PBEsol gives Ru2AlSi in Fm-3m an intrinsic resistivity at 300 K of 6.7 micro-ohm cm.
PBEsol gives CsMg4SnSb2 in P4/mmm an intrinsic resistivity at 300 K of 88.5 micro-ohm cm.
r2SCAN predicts that TiOF2 in C2 has a static k value of 58.4.
r2SCAN predicts that RuPdAl2 in Fm-3m has a D_calc of 8.02 g cm⁻³, a cohesive energy per atom of 5.24 eV/atom and a total DOS at the Fermi energy of 0.356 per eV per atom.
HSE06 gives CsHg2F3 in P-6m2 a theoretical smallest valence-to-conduction band separation at the same k-point of 2.55 eV.
rev-vdW-DF2 gives WB2Se3S in P3m1 a ΔE_f of -0.40 eV/atom.
PBEsol predicts that LiGeBr3 in R-3 has an orientation-averaged dn/dp of 61.13 10⁻³ per GPa, a maximum stress-optic constant C of 61.31 per TPa, a maximum acousto-optical figure of merit n⁶p²/(ρv³) for longitudinal sound waves of 128 10⁻¹⁵ s³/kg and a max. Brillouin FOM (n⁷p²/ρv) of 2113.5 10⁻⁹ m² s/kg.
r2SCAN+U gives LiNi3O4 in Pm-3m a ΔE_f of -1.31 eV/atom.
r2SCAN predicts that YbGa in Pm-3m has an average volume per atom of 22.6 A^3/atom. As measured, YbGa (P4/mmm) has a volume of 22.97 Å³/atom (diffraction).
a learned potential, at 300 K with vibrations, on a structure that the potential relaxed and DFT didn't predicts that Rh5Zn2GaB2 in P4/mbm has a volume at 300 K from a machine-learned potential including vibrational effects of 12.34 A^3/atom.
HSE06 predicts that RbTlO2 in R-3m has a ΔE_f of -0.90 eV/atom.
r2SCAN+rVV10 predicts that Ir3Te4 in C2/m has a ΔE_f of -0.12 eV/atom.
r2SCAN gives Cu2ZnGa in Pnma a magnetic moment per atom of 0.00 μB per atom.
HSE06 gives LiAuSe in Cmme a theoretical energy gap of 2.43 eV.
r2SCAN predicts that BN in Amm2 has an ε_∞ of 4.23. In the lab, BN (cubic, F-43m) shows an electronic permittivity of 4.5 (300 K).
r2SCAN+rVV10 gives Zn2GaTe2Cl3 in C2 a magnetic moment per atom of 0.00 μB per atom.